- rhombohedral VCu₃Se₂Te₂ in R3m, no. 160: DFT-r2SCAN energy of formation -0.44 eV/atom
- rhombohedral MoSbF₆ in R3̄, no. 148: DFT (LDA) net moment 0.38 μB/atom
- rhombohedral In₃GaAl₃P₇ (indium gallium aluminum phosphide) in R3m, no. 160: evGW0@r2SCAN theoretical smallest direct gap 2.191 eV
- CdI2-type HfS₂: rev-vdW-DF2 volume 22.0 Å³/atom
- beta-O in R3̄m, no. 166, -2% equibiaxial strain in (0001): TM (remark: doubtful) hole mass (harmonic mean over directions) 4.355 m_e
- trigonal NaLiTiF₆ (sodium lithium titanium fluoride) in P312, no. 149: DFT-PBEsol theoretical smallest direct gap 4.863 eV
- hexagonal ScF₃ (scandium fluoride) in P6₃/mmc, no. 194: WC mean electron mass 3.40 m_e
- Ag4SiGeS6 in Cm, at 8 GPa: N12-SX theoretical band gap 1.66 eV
- scheelite WSrO₄ in I4₁/a, no. 88, +3% [110] uniaxial strain: DFT-r2SCAN (remark: doubtful) mean electron mass 2.97 m_e
- Nb2V2Pt in P2/m: revTPSS (remark: doubtful: it includes the strain energy of another functional's geometry) energy of formation -0.17 eV/atom
- orthorhombic LiSe (lithium selenide) in Cmce, no. 64: DFT-HSE06 theoretical band gap 2.07 eV
- cubic NbS₂ (niobium sulfide) in Pa3̄, no. 205: rMS-RPBEl (remark: doubtful: it includes the strain energy of another functional's geometry) energy of formation -0.46 eV/atom; vs experiment: NbS2 (phase not stated): formation enthalpy = -356 kJ/mol (298.15 K)
- hexagonal V-Mo compound V₂Mo in P6₃/mmc, no. 194: SevenNet-0 (machine-learned potential) bulk modulus 219 GPa
- CsCoS2 in R3m, on the lattice of CsIrS2: MVS mean electron mass 0.74 m_e
- VO2 in Fm-3m: LDA+U net moment 0.34 μB/atom
- tetragonal ZrNiAuSi₂ (zirconium nickel gold silicide) in I4̄m2, no. 119, in the ZrNiCuSi₂ lattice: TM theoretical band gap 0.00 eV
- tetragonal AlCu₂BO₄ in I4̄, no. 82: DFT-r2SCAN mean electron mass 0.42 m_e
- TaRuPt4 in F-43m: LAK (remark: doubtful) density of states within about 0.2 eV of the Fermi level 0.610 states/eV per atom
- orthorhombic CdZn₅SiO₈ in Immm, no. 71: DFT-PBEsol energy of formation -1.60 eV/atom
- hexagonal K₂AgAuS₂ (potassium silver gold sulfide) in P6̄m2, no. 187: DFT-r2SCAN volume 24.8 Å³/atom
- monoclinic SOCl₂ in P2₁/c, no. 14: HSE06+BSE binding energy of the lowest direct exciton 2.533 eV, energy of the lowest bright exciton 2.604 eV, refractive index at 589 nm with excitons 1.873
- orthorhombic MgHF in Cmmm, no. 65: DFT-PBEsol volume 10.5 Å³/atom
- tetragonal Ni₂Sr₂GeSi in P4mm, no. 99: DFT-PBEsol density of states within about 0.2 eV of the Fermi level 0.660 states/eV per atom
- orthorhombic Na₂ZnBr₄ (sodium zinc bromide) in Cmmm, no. 65, +2% equibiaxial strain in (001): DFT-r2SCAN volume 28.6 Å³/atom; vs experiment: unstrained Na2ZnBr4 (Pnma): volume = 29.81 Å³/atom (diffraction)